Computed values

According to r²SCAN, MgCdZnO3 in R3m, #160 has a volume of 13.2 Å³/atom. At the HSE06 level, InGa2Se2 in R3m shows a volume of 23.5 Å³/atom. At the r2SCAN+SOC level, Ti2C in Fd-3m shows a volume of 13.3 Å³/atom. At the LDA level, As in R-3m shows a volume of 23.4 Å³/atom. In experiments on As (Cmce), the volume is 22.43 Å³/atom (diffraction). At the HSE06 level, Ag3In2Ge in P6/mmm, #191 shows a volume of 22.4 Å³/atom. According to PET-OMat-S (machine-learned potential), Rb2ZnCl4 in I4/mmm, #139 has a volume of 29.7 Å³/atom. In the lab, Rb2ZnCl4 (Pnma) shows a volume of 29.95 Å³/atom (diffraction). According to r²SCAN, wolframite InTaO4 (-1% uniaxial strain along [010]) has a volume of 12.0 Å³/atom. As measured, unstrained InTaO4 (P2/c) has a volume of 11.98 Å³/atom (diffraction). According to PBEsol, Ga2AlP3 in I-4m2, #119 (+3% biaxial strain in the (001) plane) has a volume of 20.8 Å³/atom. At the HSE06 level, Cd2HgZnSe4 in Cm, #8 (+1.6% biaxial strain in the (001) plane) shows a volume of 27.9 Å³/atom. According to mBEEF, CdHg2ZnTe4 in Pmm2 has a volume of 33.2 Å³/atom. According to PET-MAD-S 1.6 (machine-learned potential), Ni2B in I4/mcm (at 6 GPa) has a volume of 8.4 Å³/atom. Experimentally, Ni2B (I4/mcm) at ambient pressure has a volume of 8.82 Å³/atom (diffraction). At the PBEsol level, InSbV2O8 in P2, #3 shows a volume of 19.1 Å³/atom.